First-principles data

Crystal; Space group; System; Method; Remark; Result; measured
CdO; Pm-3m; at 6 GPa; HSE06; -; volume per atom 11.7 Å³/atom; CdO (Fm-3m) at ambient pressure: volume = 12.95 Å³/atom (diffraction)
LaCoZn6; P4/mmm; -; PET-OMat-S (machine-learned potential); not the ground state; volume per atom 18.1 Å³/atom; -
MgZnPt3Si; R3m; -; PET-OMAD-S (machine-learned potential); without LO-TO splitting; highest optical phonon frequency at Γ 400 cm^-1; -
Hf4Ag3AuCu16; P-43m; under 1.5 GPa pressure; PBEsol; -; DOS near EF (about ±0.4 eV) 0.434 states/eV per atom; -
LaHfNO2; Pmma; under 2.5 GPa pressure; HSE06@PBE; -; calculated bandgap 2.50 eV; LaHfNO2 (Pnma) at ambient pressure: band gap = 3.35 eV
CI2OS; P21/c; -; rVV10; -; electron band mass 0.70 m0; -
La2Pd4Pt2In; C2/m; -; vdW-DF3-opt2; doubtful: it includes the strain energy of another functional's geometry; formation energy from the elements -0.77 eV atom⁻¹; -
WSCl4; P-1; -; r2SCAN+D3(BJ); -; median optical transition energy 4.996 eV; -
Mg3Nb2Se8; C2/m; -; PBEsol; -; volume per atom 24.9 Å³/atom; -
HfZr2Pt4Ge2Si2; Immm; -; HSE06; -; DOS near EF (about ±0.4 eV) 0.190 states/eV per atom; -
Nb3MoRu2; P4/mmm; +0.75% uniaxial deformation along [001]; MS0; doubtful: the k-mesh, or the interpolation on it, may be too coarse; DOS near EF (about ±0.2 eV) 0.702 states/eV per atom; -
ordered In0.2Ga0.8As; Cm; -; MACE-MPA-0 (machine-learned potential); -; "GH 27.90 GPa; Hill Young's modulus EH 72.23 GPa; νH 0.295; Vickers hardness (empirical model) 4.212 GPa; vL (polycrystal) 4.320 km s⁻¹; transverse wave speed cT in a polycrystalline solid 2.331 km s⁻¹"; -
Ga4Al3P3Sb4; R3m; -; LDA; doubtful: it includes the strain energy of another functional's geometry; formation energy from the elements -0.20 eV atom⁻¹; -
CaScPb6; P4/mmm; -; vdW-DF-C09; -; calculated bandgap 0.00 eV; -
RuCoPbO6; P-31c; -; HSE06; -; calculated bandgap 0.00 eV; -
PtHgF6; R-3; -; PBEsol; -; total (electronic + ionic) dielectric constant 6.9; -